Ga7Pb2 (space group P-31m, No. 162) | r2SCAN | formation energy 0.21 eV/atom
LaZrTa3O11 (space group C2) | r2SCAN | formation energy -3.40 eV/atom
Li6Hg3Tl (space group P21/m) | r2SCAN | formation energy -0.33 eV/atom
Cl2Sr2Te (space group P-3m1, No. 164) | r2SCAN+rVV10 | formation energy -2.56 eV/atom
Ir2PdSc4 (space group R-3m, No. 166) | r2SCAN | formation energy -0.98 eV/atom
Ti3W (space group P21/m, No. 11) | r2SCAN | formation energy 0.04 eV/atom
FeLiSi (space group P21/m, No. 11) | r2SCAN | formation energy -0.13 eV/atom
chalcopyrite As2MgSn | r2SCAN | formation energy -0.41 eV/atom
umangite (Cu3Se2) | r2SCAN | formation energy -0.19 eV/atom; vs observed: formation enthalpy = -98.9 kJ/mol (powder, 298.15 K, calorimetry)
AlB2InO6 (space group R-3, No. 148) | HSEsol | formation energy -2.58 eV/atom
kyawthuite (BiO4Sb) | r2SCAN | formation energy -1.52 eV/atom
AcO3V (space group Pm-3m, No. 221) | r2SCAN | formation energy -3.28 eV/atom
CuIr2Sc3 (space group P-3m1, No. 164) | r2SCAN | formation energy -0.88 eV/atom
Co2NbGa (space group Fm-3m) | r2SCAN | formation energy -0.34 eV/atom
AgGeNO (space group Pmc21, No. 26) | HSE06 | formation energy -0.45 eV/atom
Rh2Sc3Y2 (space group C2/c, No. 15) | r2SCAN | formation energy -0.61 eV/atom
Bi4CaS7 (space group Cm, No. 8) | r2SCAN+rVV10 | formation energy -0.77 eV/atom
Tb (space group R-3m, No. 166) | optB86b-vdW | formation energy -0.02 eV/atom
Al4Ga2O10 (space group Pnnm, No. 58) | r2SCAN | formation energy -2.61 eV/atom
AlRhSc2 (space group Fm-3m, No. 225) | r2SCAN | formation energy -0.71 eV/atom
InLuO3 (space group P63cm, No. 185) | PBE0 | formation energy -2.65 eV/atom
MgZn3O4 (space group Cm) | r2SCAN+rVV10 | formation energy -1.98 eV/atom
ZnSb2O4 (space group P42/mbc) | HSE06 | formation energy -1.35 eV/atom
D019 Ti3In (space group P63/mmc) | r2SCAN+rVV10 | formation energy -0.20 eV/atom